Experiment gives CrSi2 (P6222) a bulk modulus of 172 GPa (single crystal). With r2SCAN, we obtain for CrSi2 (space group I4/mmm) a bulk modulus of 215 GPa.
With LAK, we obtain for CsKNaP (space group P-6m2) a volume of 35 Å³ per atom.
Calculations on Li2RuH8 (space group I-42m) with r2SCAN+rVV10 yield a net moment of 0.0 μB per atom.
Calculations on La2GeBr2 (space group R-3m) with HSE06 yield a calculated least direct gap of 0.89 eV.
Calculations on Ga2SnTeSe2 (space group P3m1) with r2SCAN+rVV10 yield a volume of 29 Å³ per atom.
Calculations on KClO4 (space group F-43m) with HSE06 yield a net moment of 0.0 μB per atom.
With r2SCAN linear response, mean field, we obtain for MgVICl3 (space group C2/m) a mean-field Néel temperature by linear response of 106 K.
Calculations on BaSrCuHgO4 (space group P4mm) with r2SCAN yield a net moment of 0.0 μB per atom.
With r2SCAN, we obtain for AgMn2FeTe4 (space group P2221) an energy of formation of -0.3 eV per atom.
As measured, CaCu3Ti4O12 (Im-3) has a volume of 10.15 Å³/atom (diffraction). Calculations on CaCu3Ti4O12 (space group Im-3) with r2SCAN+U yield a volume of 10 Å³ per atom.
Calculations on OsO(PO4) (space group C2/c) with r2SCAN yield a largest atomic moment of 0.99 μB, a magnetisation of 0.00 T and a lead of parallel spins over the best other order of -210 meV per magnetic atom.
With PBE, we obtain for Ta3Nb2ReRu4 (space group R-3m) a bulk modulus of 244 GPa.
Calculations on MgBe2H6 (space group C2) with HSE06 yield a volume of 9 Å³ per atom.
With the Hubbard-I limit (on PBEsol, with multiplets scaled to measurement), we obtain for KYbV2O7 (space group C2) a valence of the lanthanide in the Hubbard-I limit of 3 and a charge-transfer energy from the filled bands to the 4f shell of 4.1 eV.
Calculations on Sr8Ca2O9 (space group R-3m) with r2SCAN yield a volume of 18 Å³ per atom.
With r2SCAN, we obtain for Sr5Zn4Ga6 (space group P-3m1) a density of 4.96 g/cm³, an energy above competing phases of 16 meV/atom, a cohesive energy of 2.57 eV/atom and a states at Fermi level of 0.47 per eV per atom.
Calculations on Ca3NF3 (space group Pm-3m) with PBEsol, harmonic yield a lowest optical phonon at Γ (negative if imaginary) by PBEsol of 140 cm⁻¹, a highest phonon at Γ without the LO shift by PBEsol of 365 cm⁻¹, a lowest phonon among the waves that double the cell (negative if imaginary) by PBEsol of 97 cm⁻¹, a most imaginary phonon (negative, or 0 if there is none) by PBEsol of 0 cm⁻¹, a top of the phonon spectrum by PBEsol of 536 cm⁻¹ and a mean phonon frequency by PBEsol of 248 cm⁻¹.
In the lab, TaPt2 (Cmcm) shows a volume of 15.90 Å³/atom (diffraction). With PBE, we obtain for TaPt2 (space group I4/mmm) (without spin polarization) a volume of 16 Å³ per atom.
Calculations on MnTeBr6 (space group R3) with r2SCAN+U+rVV10 yield an energy of formation of -0.7 eV per atom.
With r2SCAN, we obtain for FeCo7H (space group F-43m) a density of 8.67 g/cm³, an energy above competing phases of 73 meV/atom, a cohesive energy of 4.43 eV/atom and a states at Fermi level of 0.52 per eV per atom.
Calculations on Ba2CaI6 (space group Fm-3m) with r2SCAN+rVV10 yield an energy of formation of -1.8 eV per atom.
With r2SCAN, we obtain for La2Rh9Ga6 (space group P6/mmm) a density of 8.59 g/cm³, an energy above competing phases of 153 meV/atom, a cohesive energy of 4.98 eV/atom and a states at Fermi level of 0.48 per eV per atom.
With the RPA on formation and cohesion (on PBEsol's orbitals), we obtain for NbMo3 (space group Immm) a formation energy by the RPA of -0.09 eV per atom.
Calculations on Zr3TiPt2 (space group Fd-3m) with r2SCAN yield a density of 10.23 g/cm³, an energy above competing phases of 56 meV/atom, a cohesive energy of 6.32 eV/atom and a states at Fermi level of 0.94 per eV per atom.